Computed values

When NaScS2 [R-3m, rhombohedral] is calculated with PET-OMAD-S (machine-learned potential), the Voigt–Reuss–Hill shear modulus is 35.08 GPa, the Young's modulus (Voigt–Reuss–Hill average) is 86.29 GPa, the elastic stiffness constant C11 is 116.0 GPa, the elastic stiffness constant C12 is 29.25 GPa, the elastic stiffness constant C13 is 28.21 GPa and the elastic stiffness constant C33 is 82.34 GPa.

When Nb3Sb [Pm-3n] is calculated with PET-OMAD-S (machine-learned potential), the Voigt–Reuss–Hill shear modulus is 82.95 GPa, the Young's modulus (Voigt–Reuss–Hill average) is 213.3 GPa, the elastic stiffness constant C11 is 301.2 GPa, the elastic stiffness constant C12 is 98.17 GPa, the elastic stiffness constant C44 is 72.45 GPa and the Voigt-Reuss-Hill Poisson ratio ν_VRH is 0.286.

When cristobalite-type boron phosphate [I-4, tetragonal] is calculated with PBEsol, the Voigt–Reuss–Hill shear modulus is 59.67 GPa, the Young's modulus (Voigt–Reuss–Hill average) is 132.5 GPa, the elastic stiffness constant C11 is 144.5 GPa, the elastic stiffness constant C12 is -37.96 GPa and the elastic stiffness constant C13 is 43.68 GPa.

We ran PBEsol on BaMg2Bi2 [C2/m, monoclinic] and found that its Voigt–Reuss–Hill shear modulus is 22.64 GPa, its Young's modulus (Voigt–Reuss–Hill average) is 56.01 GPa, its Voigt-Reuss-Hill Poisson ratio ν_VRH is 0.237, its polycrystalline P-wave velocity is 3.303 km s⁻¹, its vt (polycrystal) is 1.939 km s⁻¹ and its elastic-constant Debye temperature TD is 198.9 K.

We ran PBEsol on AlInP2 [P-4m2] and found that its Voigt–Reuss–Hill shear modulus is 38.13 GPa, its Young's modulus (Voigt–Reuss–Hill average) is 98.14 GPa, its largest normal-mode wavenumber at the simulation cell's Brillouin-zone center is 413.3 cm-1, its enthalpy of mixing ΔH_mix from the F-43m end members InP and AlP is 11.18 meV per atom, its Voigt-Reuss-Hill Poisson ratio ν_VRH is 0.287 and its polycrystalline P-wave velocity is 5.853 km s⁻¹.

We ran PET-OMAD-S (machine-learned potential) on Hg4TeSe3 [P-43m, cubic] and found that its Voigt–Reuss–Hill shear modulus is 13.64 GPa, its Young's modulus (Voigt–Reuss–Hill average) is 37.32 GPa, its largest normal-mode wavenumber at the simulation cell's Brillouin-zone center is 161.6 cm-1, its enthalpy of mixing ΔH_mix from the F-43m end members HgTe and HgSe is 7.097 meV per atom, its Voigt-Reuss-Hill Poisson ratio ν_VRH is 0.369 and its polycrystalline P-wave velocity is 2.861 km s⁻¹.

We ran PET-OMAD-S (machine-learned potential) on stishovite (silica) [P4_2/mnm, tetragonal] and found that its Voigt–Reuss–Hill shear modulus is 203.4 GPa, its Young's modulus (Voigt–Reuss–Hill average) is 491.7 GPa, its elastic stiffness constant C11 is 401.3 GPa, its elastic stiffness constant C12 is 190.8 GPa, its elastic stiffness constant C13 is 179.9 GPa and its elastic stiffness constant C33 is 687.0 GPa. When SiO2 (P42/mnm) is measured, the shear modulus is 220 GPa (stishovite), the Young's modulus is 536.16 GPa (stishovite, 298 K, isotropic aggregate average from single-crystal elastic constants), the C11 is 455 GPa (single crystal, Brillouin scattering), the C12 is 207 GPa (stishovite, Brillouin scattering), the C13 is 203 GPa (stishovite (rutile structure), 298 K) and the C33 is 776 GPa (stishovite (rutile structure), 298 K).

When TiRuRhAl [P4mm] is calculated with PBEsol, the Voigt–Reuss–Hill shear modulus is 109.0 GPa, the Young's modulus (Voigt–Reuss–Hill average) is 280.9 GPa, the elastic stiffness constant C11 is 351.1 GPa, the elastic stiffness constant C12 is 176.9 GPa, the elastic stiffness constant C13 is 133.9 GPa and the elastic stiffness constant C33 is 402.5 GPa.

We ran PET-OMAD-S (machine-learned potential) on Ba3ZnCd2 [P-3m1, trigonal] and found that its Voigt–Reuss–Hill shear modulus is 13.51 GPa, its Young's modulus (Voigt–Reuss–Hill average) is 33.90 GPa, its largest normal-mode wavenumber at the simulation cell's Brillouin-zone center is 94.27 cm-1, its enthalpy of mixing ΔH_mix from the Pm-3m end members BaCd and BaZn is 5.053 meV per atom, its Voigt-Reuss-Hill Poisson ratio ν_VRH is 0.255 and its polycrystalline P-wave velocity is 2.704 km s⁻¹.

We ran PBEsol on Nowotny–Juza lithium zinc phosphide and found that its Voigt–Reuss–Hill shear modulus is 55.03 GPa, its Young's modulus (Voigt–Reuss–Hill average) is 130.9 GPa, its elastic stiffness constant C11 is 135.4 GPa, its elastic stiffness constant C12 is 37.83 GPa and its elastic stiffness constant C44 is 59.65 GPa.

We ran PET-OMAD-S (machine-learned potential) on MgPb2S2Se [I4/mmm] and found that its Voigt–Reuss–Hill shear modulus is 16.71 GPa, its Young's modulus (Voigt–Reuss–Hill average) is 45.27 GPa, its elastic stiffness constant C11 is 87.23 GPa, its elastic stiffness constant C12 is 51.75 GPa, its elastic stiffness constant C13 is 19.90 GPa and its elastic stiffness constant C33 is 110.3 GPa.

When Cu3Au-type PtCu3 (1.5 GPa) is calculated with PET-OMAD-S (machine-learned potential), the Voigt–Reuss–Hill shear modulus is 61.73 GPa, the Young's modulus (Voigt–Reuss–Hill average) is 167.1 GPa, the elastic stiffness constant C11 is 233.3 GPa, the elastic stiffness constant C12 is 167.8 GPa, the elastic stiffness constant C44 is 94.29 GPa and the Voigt-Reuss-Hill Poisson ratio ν_VRH is 0.353.

When Li2ZnCdAs2 [P-4m2, tetragonal] is calculated with PBEsol, the Voigt–Reuss–Hill shear modulus is 37.31 GPa, the Young's modulus (Voigt–Reuss–Hill average) is 91.66 GPa, the largest normal-mode wavenumber at the simulation cell's Brillouin-zone center is 347.9 cm-1, the enthalpy of mixing ΔH_mix from the F-43m end members LiZnAs and LiCdAs is 7.463 meV per atom, the Voigt-Reuss-Hill Poisson ratio ν_VRH is 0.229 and the polycrystalline P-wave velocity is 4.563 km s⁻¹.

When NaI [Fm-3m] is calculated with PBE, the Voigt–Reuss–Hill shear modulus is 8.31 GPa, the Young's modulus (Voigt–Reuss–Hill average) is 21.07 GPa, the elastic stiffness constant C11 is 29.48 GPa, the elastic stiffness constant C12 is 7.88 GPa, the elastic stiffness constant C44 is 6.97 GPa and the Voigt-Reuss-Hill Poisson ratio ν_VRH is 0.267. When it is measured, the shear modulus is 8.59 GPa (NaCl structure, polycrystal, 298 K, Voigt-Reuss-Hill average of single-crystal constants, from single-crystal elastic constants), the Young's modulus is 21.85 GPa (NaCl structure, polycrystal, 298 K, Voigt-Reuss-Hill average of single-crystal constants, from single-crystal elastic constants), the C11 is 30.2 GPa (cubic, single crystal, 298 K), the C12 is 8.9 GPa (NaCl type, single crystal, 298 K), the C44 is 7.42 GPa (NaCl type, single crystal, 298 K, adiabatic) and the Poisson's ratio is 0.28.

When TaMo [P4/nmm, tetragonal] is calculated with PET-OMAD-S (machine-learned potential), the Voigt–Reuss–Hill shear modulus is 69.00 GPa, the Young's modulus (Voigt–Reuss–Hill average) is 187.1 GPa, the elastic stiffness constant C11 is 345.1 GPa, the elastic stiffness constant C12 is 157.3 GPa, the elastic stiffness constant C13 is 155.7 GPa and the elastic stiffness constant C33 is 319.6 GPa.

We ran PET-OMat-S (machine-learned potential) on TiTaAl2 [I4/mmm, tetragonal] and found that its Voigt–Reuss–Hill shear modulus is 71.11 GPa, its Young's modulus (Voigt–Reuss–Hill average) is 181.8 GPa, its elastic stiffness constant C11 is 180.0 GPa, its elastic stiffness constant C12 is 130.0 GPa, its elastic stiffness constant C13 is 103.9 GPa and its elastic stiffness constant C33 is 196.1 GPa.

When TiCu [P4/mmm, tetragonal] (fixed TiGa cell) is calculated with MACE-MPA-0 (machine-learned potential), the Voigt–Reuss–Hill shear modulus is 24.59 GPa, the Young's modulus (Voigt–Reuss–Hill average) is 66.77 GPa, the elastic stiffness constant C11 is 88.47 GPa, the elastic stiffness constant C12 is 73.59 GPa, the elastic stiffness constant C13 is 67.92 GPa and the elastic stiffness constant C33 is 109.6 GPa. Experiment gives unstrained TiCu (amorphous) a Young's modulus of 96.7 GPa (293 K).

We ran PBEsol on AlB2-type niobium diboride [P6/mmm, hexagonal] and found that its Voigt–Reuss–Hill shear modulus is 225.3 GPa, its Young's modulus (Voigt–Reuss–Hill average) is 541.6 GPa, its elastic stiffness constant C11 is 631.0 GPa, its elastic stiffness constant C12 is 113.8 GPa, its elastic stiffness constant C13 is 193.5 GPa and its elastic stiffness constant C33 is 469.1 GPa. As measured, it has a Young's modulus of 650 GPa (hexagonal).

We ran PBEsol on hexagonal delafossite copper scandium oxide and found that its Voigt–Reuss–Hill shear modulus is 46.22 GPa, its Young's modulus (Voigt–Reuss–Hill average) is 125.7 GPa, its elastic stiffness constant C11 is 218.0 GPa, its elastic stiffness constant C12 is 72.42 GPa and its elastic stiffness constant C13 is 109.1 GPa.

We ran PET-OMAD-S (machine-learned potential) on perovskite-type LuRh3B and found that its Voigt–Reuss–Hill shear modulus is 73.19 GPa, its Young's modulus (Voigt–Reuss–Hill average) is 194.3 GPa, its elastic stiffness constant C11 is 328.5 GPa, its elastic stiffness constant C12 is 116.8 GPa, its elastic stiffness constant C44 is 56.96 GPa and its Voigt-Reuss-Hill Poisson ratio ν_VRH is 0.327.

When Ta3NbC4 [P4/mmm] is calculated with PET-OMat-S (machine-learned potential), the Voigt–Reuss–Hill shear modulus is 174.8 GPa, the Young's modulus (Voigt–Reuss–Hill average) is 441.2 GPa, the elastic stiffness constant C11 is 532.0 GPa, the elastic stiffness constant C12 is 254.2 GPa, the elastic stiffness constant C13 is 142.1 GPa and the elastic stiffness constant C33 is 639.1 GPa.

We ran PBEsol on potassium fluoride (KF) [Fm-3m, cubic] and found that its Voigt–Reuss–Hill shear modulus is 18.39 GPa, its Young's modulus (Voigt–Reuss–Hill average) is 46.82 GPa, its elastic stiffness constant C11 is 72.72 GPa, its elastic stiffness constant C12 is 15.15 GPa and its elastic stiffness constant C44 is 13.52 GPa. In the lab, KF (Fm-3m) shows a shear modulus of 16 GPa, a Young's modulus of 41 GPa, a C11 of 65.6 GPa (single crystal, 300 K), a C12 of 14.6 GPa (NaCl type, single crystal, 298 K) and a C44 of 12.32 GPa (single crystal, 300 K).

When zinc-blende gallium phosphide [F-43m, cubic] is calculated with PBEsol, the Voigt–Reuss–Hill shear modulus is 53.16 GPa, the Young's modulus (Voigt–Reuss–Hill average) is 132.1 GPa, the elastic stiffness constant C11 is 135.0 GPa, the elastic stiffness constant C12 is 60.71 GPa, the elastic stiffness constant C44 is 67.59 GPa and the largest normal-mode wavenumber at the simulation cell's Brillouin-zone center is 359.3 cm-1. In experiments on it, the shear modulus is 55.3 GPa (isotropic average of measured elastic constants), the Young's modulus is 140 GPa, the C11 is 141.2 GPa (cubic ZnS structure), the C12 is 62.53 GPa (single crystal, 300 K) and the C44 is 70.47 GPa (single crystal, 300 K).

When B3 beryllium telluride is calculated with PET-OMAD-S (machine-learned potential), the Voigt–Reuss–Hill shear modulus is 38.56 GPa, the Young's modulus (Voigt–Reuss–Hill average) is 94.83 GPa, the elastic stiffness constant C11 is 94.87 GPa, the elastic stiffness constant C12 is 40.25 GPa, the elastic stiffness constant C44 is 48.59 GPa and the largest normal-mode wavenumber at the simulation cell's Brillouin-zone center is 543.2 cm-1. When BeTe (F-43m) is measured, the C11 is 89 GPa (film, Raman frequencies of folded acoustic phonons).

We ran PET-OMAD-S (machine-learned potential) on K3AgBr4 [Pm-3m] and found that its Voigt–Reuss–Hill shear modulus is 8.45 GPa, its Young's modulus (Voigt–Reuss–Hill average) is 21.76 GPa, its largest normal-mode wavenumber at the simulation cell's Brillouin-zone center is 155.1 cm-1, its Voigt-Reuss-Hill Poisson ratio ν_VRH is 0.288, its polycrystalline P-wave velocity is 2.800 km s⁻¹ and its vt (polycrystal) is 1.528 km s⁻¹.

We ran PET-OMAD-S (machine-learned potential) on Li4ZnCd3As4 [P-43m, cubic] and found that its Voigt–Reuss–Hill shear modulus is 32.76 GPa, its Young's modulus (Voigt–Reuss–Hill average) is 81.14 GPa, its largest normal-mode wavenumber at the simulation cell's Brillouin-zone center is 321.0 cm-1, its enthalpy of mixing ΔH_mix from the F-43m end members LiZnAs and LiCdAs is 4.042 meV per atom, its Voigt-Reuss-Hill Poisson ratio ν_VRH is 0.238 and its polycrystalline P-wave velocity is 4.275 km s⁻¹.

We ran PET-OMat-S (machine-learned potential) on InGaBP3 [Imm2, orthorhombic] and found that its Voigt–Reuss–Hill shear modulus is 49.13 GPa, its Young's modulus (Voigt–Reuss–Hill average) is 124.2 GPa, its Voigt-Reuss-Hill Poisson ratio ν_VRH is 0.264, its HV (empirical estimate) is 7.419 GPa, its polycrystalline P-wave velocity is 6.043 km s⁻¹ and its vt (polycrystal) is 3.422 km s⁻¹.

When marcasite-type ruthenium diarsenide is calculated with PET-OMAD-S (machine-learned potential), the Voigt–Reuss–Hill shear modulus is 99.97 GPa, the Young's modulus (Voigt–Reuss–Hill average) is 245.1 GPa, the Voigt-Reuss-Hill Poisson ratio ν_VRH is 0.226, the polycrystalline P-wave velocity is 5.812 km s⁻¹, the vt (polycrystal) is 3.458 km s⁻¹ and the elastic-constant Debye temperature TD is 446.7 K.

When cubic zinc selenide is calculated with PBEsol, the Voigt–Reuss–Hill shear modulus is 28.72 GPa, the Young's modulus (Voigt–Reuss–Hill average) is 75.24 GPa, the elastic stiffness constant C11 is 89.68 GPa, the elastic stiffness constant C12 is 54.12 GPa and the elastic stiffness constant C44 is 39.61 GPa. As measured, it has a shear modulus of 29 GPa (polycrystal, 298 K), a Young's modulus of 67.2 GPa (cubic), a C11 of 81 GPa (cubic, 293 K), a C12 of 50.6 GPa (295 K, ultrasonic pulse echo) and a C44 of 40.6 GPa (295 K, ultrasonic pulse echo).

When CaCSe3 [R-3c, rhombohedral] is calculated with MACE-MPA-0 (machine-learned potential) (remark: doubtful: it relaxed to a cell whose proportions differ from the given one's by over 8%), the Voigt–Reuss–Hill shear modulus is 5.49 GPa, the Young's modulus (Voigt–Reuss–Hill average) is 15.40 GPa, the elastic stiffness constant C11 is 31.01 GPa, the elastic stiffness constant C12 is 22.81 GPa, the elastic stiffness constant C13 is 23.45 GPa and the elastic stiffness constant C33 is 37.62 GPa.

We ran PET-OMAD-S (machine-learned potential) on Na2AuSn [F-43m, cubic] and found that its Voigt–Reuss–Hill shear modulus is 16.32 GPa, its Young's modulus (Voigt–Reuss–Hill average) is 43.55 GPa, its elastic stiffness constant C11 is 56.26 GPa, its elastic stiffness constant C12 is 37.66 GPa, its elastic stiffness constant C44 is 23.77 GPa and its Voigt-Reuss-Hill Poisson ratio ν_VRH is 0.335.

When ScAlN2 [P-4m2, tetragonal] (+2% equibiaxial strain in (001)) is calculated with PBEsol, the Voigt–Reuss–Hill shear modulus is 58.39 GPa, the Young's modulus (Voigt–Reuss–Hill average) is 156.3 GPa, the elastic stiffness constant C11 is 275.4 GPa, the elastic stiffness constant C12 is 73.88 GPa and the elastic stiffness constant C13 is 142.1 GPa.